Simulation summary

orthorhombic tungsten diphosphide, biaxially strained by +2% in the (001) plane, cell otherwise fixed by hybrid DFT (HSE06) -> computed VBM–CBM gap 0.0 eV [experiment: unstrained WP2 (Cmc21): band gap = 0 eV (a metal, no gap)]
BaSrLa4Zn2O10 (No. 97) by hybrid DFT (HSE06) -> computed VBM–CBM gap 4.7 eV
Se (selenium) (No. 12), at p = 1 GPa by HSE06+D3(BJ) (remark: doubtful: it relaxed to a cell whose proportions differ from the given one's by over 8%) -> computed VBM–CBM gap 0.0 eV [experiment: Se (hexagonal, P3121) at ambient pressure: band gap = 1.77 eV]
ZrTiSnS6 (No. 156), +1% strain applied along the [11-20] axis by rVV10 (remark: doubtful: the cells may differ in a second way, such as a distortion that only some of them made, so their differences needn't come from the stated change) -> computed VBM–CBM gap 0.5 eV
YTaSb (No. 129), same cell size and shape as YHfSb by DFT (r2SCAN) -> computed VBM–CBM gap 0.0 eV
Ba2H3Br (No. 164), strained +1.5% in shear between [11-20] and [1-100] by DFT (r2SCAN) -> computed VBM–CBM gap 2.6 eV
ZrTiPd (No. 129) by optPBE-vdW -> computed VBM–CBM gap 0.0 eV
Ga2TeS (R3m), at 2 GPa by LDA+SOC -> computed VBM–CBM gap 0.3 eV
K3NaMoWO8 (No. 156) by evGW0@r²SCAN -> computed VBM–CBM gap 7.5 eV
Nb6CN5 (No. 164) by hybrid DFT (HSE06) -> computed VBM–CBM gap 0.0 eV
Ca5B3O9F (No. 8), -1.5% strain applied along the [010] axis by hybrid DFT (HSE06) -> computed VBM–CBM gap 6.1 eV
Ag2GeS2Te (No. 36) by DFT (r2SCAN) -> computed VBM–CBM gap 0.8 eV
MgZn2Se2Te (No. 8) by hybrid DFT (HSE06) -> computed VBM–CBM gap 1.4 eV
Ba2ZrGeO6 (No. 123), same cell size and shape as Ba2ZrSnO6 by MS0 -> computed VBM–CBM gap 1.5 eV
HgGaAlSeTe3 (P1) by hybrid DFT (HSE06) -> computed VBM–CBM gap 1.8 eV
YLuPBiO8 (No. 119) by hybrid DFT (HSE06) -> computed VBM–CBM gap 3.0 eV